Simulation summary

We ran PBE+D3(BJ) on Mo4SSe5Te2 (P3m1) (+1.6% biaxial strain in the (0001) plane) and found that its volume per atom is 20.9 Å3/atom.

We ran DFT (PBEsol) on PtTe (P63mc) and found that its volume per atom is 25.8 Å3/atom. Measurements on PtTe (P63/mmc) find a volume of 19.93 Å³/atom (diffraction).

When MgGeSi2N4 (I-4) (at 4 GPa) is calculated with SevenNet-0 (machine-learned potential) (remark: doubtful: it relaxed to a cell whose proportions differ from the given one's by over 8%), the volume per atom is 11.2 Å3/atom.

When CsTlF3 (Fm-3m, No. 225) is calculated with PET-OMAD-S (machine-learned potential), the volume per atom is 21.6 Å3/atom.

When KNbO3 (P4mm, No. 99) (+2.4% uniaxial strain along [100]) is calculated with DFT (PBEsol), the volume per atom is 13.0 Å3/atom. In the lab, unstrained KNbO3 (P4mm) shows a volume of 12.98 Å³/atom (diffraction).

We ran PBE+D3(BJ) on RuSe2 (P-3m1, No. 164) and found that its volume per atom is 18.8 Å3/atom. In the lab, RuSe2 (Pa-3) shows a volume of 17.42 Å³/atom (diffraction).

When BaZrFe4P4 (C2/m, No. 12) (-1.6% biaxial strain in the (100) plane) is calculated with DFT (PBE), the volume per atom is 15.3 Å3/atom.

When CsOs2O6 (Fd-3m) (-1.5% biaxial strain in the (001) plane) is calculated with DFT (PBE), the volume per atom is 14.6 Å3/atom.

We ran PET-MAD-S 1.6 (machine-learned potential) on Sc4IrCuZn2 (R-3m, No. 166) and found that its volume per atom is 17.5 Å3/atom.

When WHfS2Te2 (P-6m2, No. 187) is calculated with rev-vdW-DF2, the volume per atom is 23.4 Å3/atom.

When Sr2Pd2In (C2/c, No. 15) (+0.8% uniaxial strain along [001]) is calculated with DFT (PBEsol), the volume per atom is 24.9 Å3/atom. Experimentally, unstrained Sr2Pd2In (C2/c) has a volume of 25.54 Å³/atom (diffraction).

When Li2GeMoO6 (R-3, No. 148) is calculated with DFT (PBEsol), the volume per atom is 9.5 Å3/atom.